{"compound": "NbSi₆W₂", "space_group": "C2/m, No. 12", "method": "LDA", "density of states within about 0.2 eV of the Fermi level [states/eV per atom]": 0.261}
{"compound": "Cr₂Mo₅", "space_group": "Fmmm, No. 69", "system": "(001)-plane biaxial strain: -1%", "method": "revPBE", "density of states within about 0.2 eV of the Fermi level [states/eV per atom]": 0.725}
{"compound": "FeNaNb₂O₆", "space_group": "P4/mmm, No. 123", "method": "GGA-PBE", "density of states within about 0.2 eV of the Fermi level [states/eV per atom]": 0.593, "spin polarisation near the Fermi level [%]": -73.38, "largest spin moment on one atom [μB]": 3.250}
{"compound": "Co₂P₂Sr", "space_group": "I4/mmm, No. 139", "system": "-0.8% [001] uniaxial strain", "method": "GGA-PBEsol", "density of states within about 0.2 eV of the Fermi level [states/eV per atom]": 0.733, "spin polarisation near the Fermi level [%]": 28.72, "largest spin moment on one atom [μB]": 0.332, "energy relative to the unstrained cell [meV/atom]": 0.135}
{"compound": "In2NP", "space_group": "P3m1", "system": "+1.6% uniaxial strain along [1-100], other dimensions held", "method": "GGA-PBEsol", "density of states within about 0.2 eV of the Fermi level [states/eV per atom]": 0.123, "energy relative to the unstrained cell [meV/atom]": 1.784, "uniaxial stress, positive in tension [GPa]": 1.917}
{"compound": "Fe2Co3Ni3", "space_group": "P4mm", "system": "+4.5% biaxial strain in the (110) plane", "method": "GGA-PBEsol", "density of states within about 0.2 eV of the Fermi level [states/eV per atom]": 0.920, "spin polarisation near the Fermi level [%]": -64.80, "largest spin moment on one atom [μB]": 2.759, "energy relative to the unstrained cell [meV/atom]": 51.95, "mean in-plane stress, positive in tension [GPa]": 16.49}
{"compound": "HfSi₆Ta₂", "space_group": "C222, No. 21", "method": "SCAN", "density of states within about 0.2 eV of the Fermi level [states/eV per atom]": 0.198}
{"compound": "HfMo₂N₅Si₂", "space_group": "R3m, No. 160", "system": "at the lattice parameters of Si₂VMo₂N₅", "method": "GGA-PBE", "density of states within about 0.2 eV of the Fermi level [states/eV per atom]": 0.307}
{"compound": "Al₂CuTi", "space_group": "R3m, No. 160", "method": "GGA-PBE", "density of states within about 0.2 eV of the Fermi level [states/eV per atom]": 0.605, "mean Fermi velocity [10⁵ m/s]": 3.114, "Drude plasma energy (mean over directions) [eV]": 3.979, "Drude plasma energy (in the basal plane) [eV]": 4.583, "resistivity times mean free path, ρλ (mean over directions) [10⁻¹⁶ Ω m²]": 15.17, "resistivity times mean free path, ρλ (in the basal plane) [10⁻¹⁶ Ω m²]": 12.19}
{"compound": "ZnGeO2", "space_group": "P4/nmm", "method": "r²SCAN", "density of states within about 0.2 eV of the Fermi level [states/eV per atom]": 0.129}
{"compound": "ordered Hf₁.₅Zr₀.₅CN", "space_group": "Pm, No. 6", "system": "+1% [001] uniaxial strain, lateral dimensions fixed", "method": "GGA-PBEsol", "density of states within about 0.2 eV of the Fermi level [states/eV per atom]": 0.251, "energy relative to the unstrained cell [meV/atom]": 1.859, "uniaxial stress, positive in tension [GPa]": 5.057}
{"compound": "AlB2-type HfB2", "space_group": "P6/mmm", "system": "at 4 GPa", "method": "GGA-PBEsol", "density of states within about 0.2 eV of the Fermi level [states/eV per atom]": 0.097, "Drude plasma energy (mean over directions) [eV]": 4.798, "Drude plasma energy (in the basal plane) [eV]": 4.880, "Drude plasma energy (along c) [eV]": 4.631, "resistivity times mean free path, ρλ (mean over directions) [10⁻¹⁶ Ω m²]": 21.34, "resistivity times mean free path, ρλ (in the basal plane) [10⁻¹⁶ Ω m²]": 20.65}
{"compound": "A15 Nb₃Si", "system": "at 6 gigapascals", "method": "r²SCAN", "density of states within about 0.2 eV of the Fermi level [states/eV per atom]": 1.206}
{"compound": "ordered Zr₀.₅Ti₀.₅S₂", "space_group": "I4̄m2, No. 119", "system": "(110)-plane biaxial strain: -1%", "method": "GGA-PBEsol", "remark": "doubtful", "density of states within about 0.2 eV of the Fermi level [states/eV per atom]": 0.107}
{"compound": "simple cubic bismuth", "space_group": "Pm3̄m, No. 221", "method": "SCAN", "density of states within about 0.2 eV of the Fermi level [states/eV per atom]": 0.541, "mean Fermi velocity [10⁵ m/s]": 17.25}
{"compound": "D022 Pt₃V", "method": "r²SCAN+rVV10", "remark": "not the ground state", "density of states within about 0.2 eV of the Fermi level [states/eV per atom]": 0.769, "mean Fermi velocity [10⁵ m/s]": 3.742, "spin polarisation near the Fermi level [%]": 45.56, "largest spin moment on one atom [μB]": 1.330, "measured": "Pt3V (phase not stated): ordered moment = 1 μB (for V, 1.7 K, atomically ordered)"}
{"compound": "AsTe", "space_group": "Fm3̄m, No. 225", "system": "(111)-plane biaxial strain: -1%", "method": "GGA-PBE", "remark": "doubtful", "density of states within about 0.2 eV of the Fermi level [states/eV per atom]": 0.571, "mean Fermi velocity [10⁵ m/s]": 14.27}
{"compound": "Ag₄AsSbSr", "space_group": "R3m, No. 160", "system": "-1.6% [0001] uniaxial strain", "method": "PBE+D4", "density of states within about 0.2 eV of the Fermi level [states/eV per atom]": 0.138, "energy relative to the unstrained cell [meV/atom]": 1.189, "uniaxial stress, positive in tension [GPa]": -1.165}
{"compound": "C₂CdGeZr₄", "space_group": "P6̄m2, No. 187", "method": "GGA-PBE", "density of states within about 0.2 eV of the Fermi level [states/eV per atom]": 0.500}
{"compound": "AuInSeTe", "space_group": "R3m", "system": "+0.8% uniaxial strain along [0001]", "method": "GGA-PBE", "density of states within about 0.2 eV of the Fermi level [states/eV per atom]": 0.232, "mean Fermi velocity [10⁵ m/s]": 4.256}
{"compound": "elemental silver (Ag)", "space_group": "Fm3̄m, No. 225", "method": "GGA-PBEsol", "density of states within about 0.2 eV of the Fermi level [states/eV per atom]": 0.263, "mean Fermi velocity [10⁵ m/s]": 14.16, "shear modulus (Hill average) [GPa]": 35.14, "Young's modulus (Hill average) [GPa]": 96.01, "elastic constant C11 [GPa]": 144.3, "elastic constant C12 [GPa]": 106.9, "measured": "shear modulus = 30.3 GPa (fcc), Young's modulus = 80 GPa (bulk), C11 = 122.2 GPa, C12 = 93 GPa (cubic, single crystal, 298 K, adiabatic)"}
{"compound": "La₂NiSb₄Zn", "space_group": "P4̄m2, No. 115", "system": "(110)-plane biaxial strain: -2.4%", "method": "PW91", "density of states within about 0.2 eV of the Fermi level [states/eV per atom]": 0.321}
{"compound": "F₂NbTe", "space_group": "P4/mmm, No. 123", "method": "r²SCAN+rVV10", "density of states within about 0.2 eV of the Fermi level [states/eV per atom]": 0.607, "mean Fermi velocity [10⁵ m/s]": 4.390}
{"compound": "B2 RuTa", "method": "GGA-PBEsol", "density of states within about 0.2 eV of the Fermi level [states/eV per atom]": 1.496, "mean Fermi velocity [10⁵ m/s]": 3.475}